Simulation summary

Q: What does r2SCAN-L give for MnP-type platinum monosilicide?
A: The average volume per atom is 15.4 A^3/atom.
Experiment gives it a volume of 14.95 Å³/atom (diffraction).

Task: estimate the r2SCAN+D3(BJ) result for monoclinic chlorine monofluoride (ClF) (P21/c, monoclinic) (remark: doubtful).
Answer: average volume per atom 18.4 A^3/atom

Q: What does r2SCAN give for tetragonal InLuOSe2 (P4/nmm, tetragonal)?
A: The average volume per atom is 20.6 A^3/atom.

Q: What does SevenNet-0 (machine-learned potential) give for cubic ScGd3O (Pm-3m, cubic) (at 4.5 GPa) (remark: not the ground state)?
A: The average volume per atom is 22.6 A^3/atom.